Simulation summary

| formula | space group | case | theory | remark | result | measured |
|---|---|---|---|---|---|---|
| rhombohedral NiGeO₃ | R3̄, No. 148 | temperature: 300 | Boltzmann equation in r²SCAN | - | average phonon linewidth-to-frequency ratio at 300 K from the Boltzmann transport equation with r2SCAN 1.27 %; relative coherence contribution to the lattice thermal conductivity at 300 K (BTE, r2SCAN) 1.72 % | - |
| hexagonal tungsten phosphide | P6₃/mmc, No. 194 | - | DFT-r2SCAN | - | volume per atom 14 A^3/atom | WP (Pnma): volume 14.39 Å³/atom (diffraction) |
| orthorhombic Zn₂PdO₃ | Immm, No. 71 | carriers: electrons | DFT-HSE06 | or more | smallest HSE06 direct gap between the first and second conduction bands near the band edge 3 eV | - |
| (100) cubic Gd₂Te₂O₇ surface | Fd3̄m, No. 227 | - | DFT-r2SCAN | perhaps lowered by a distortion | specific surface energy 0.2 J/m^2 | - |